Crystal, Space group, Case, observed, Method, Remark, Workfunction [eV]
Rb2Pd3Se4, Fddd, "(010) surface, 5.7 Å film", -, revPBE, -, 3.0
NiSi₂, -, "slab cut parallel to the (111) plane, approximately 9 Å thick", -, PBEsol, -, 4.5
rocksalt TiC, #225, "(001) facet, t_film = 13.0 Å", "work function = 3.8 eV ((001) face, experiment quoted from Oshima et al.)", PBE, -, 4.5
LiFe₆Ge₄, #166, "(0001) facet, t_film = 12.8 Å", -, PBEsol, -, 4.9
TaTe₄, #124, "(100) facet, t_film = 13.2 Å", -, PBEsol, -, 4.7
GeC, Imm2, "sheet, 2 layers", -, vdW-DF-cx, doubtful, 5.0
TiMg, #221, "(110) facet, t_film = 11.8 Å", -, PW91, -, 4.0
PtNiSi₂, #31, "(100) facet, t_film = 7.0 Å", -, PBEsol, -, 4.9